Calculated properties

Compound  Space group  Case  experiment  Theory  Result
orthorhombic ordered Ge1.5Si1.5N4  Imm2  aluminum replacing germanium (Al_{Ge}) (6-fold site), 1 out of 6  -  r2SCAN  calculated widest band gap in the vicinity of the Fermi level 2.853 eV; calculated highest occupied to lowest unoccupied eigenvalue gap 0.000 eV
orthorhombic Zn2CdMgS4  Amm2  bismuth replacing magnesium (Bi_{Mg}), 1 out of 4  -  HSE06  calculated widest band gap in the vicinity of the Fermi level 1.437 eV; calculated highest occupied to lowest unoccupied eigenvalue gap 0.862 eV; net μ_spin per cell 0.999 Bohr magnetons; largest local spin magnetic moment μ_spin 0.331 Bohr magnetons
Ca2NCl  R-3m  Si substituting for N, 1 in 7  -  PBEsol  calculated widest band gap in the vicinity of the Fermi level 1.034 eV; calculated highest occupied to lowest unoccupied eigenvalue gap 0.000 eV
orthorhombic Ta2O5  Cmmm  -  Ta2O5 (Amm2): band gap 4.0 eV (powder, diffuse reflectance)  HSE06@PBE  calculated widest band gap in the vicinity of the Fermi level 3.943 eV; calculated highest occupied to lowest unoccupied eigenvalue gap 3.943 eV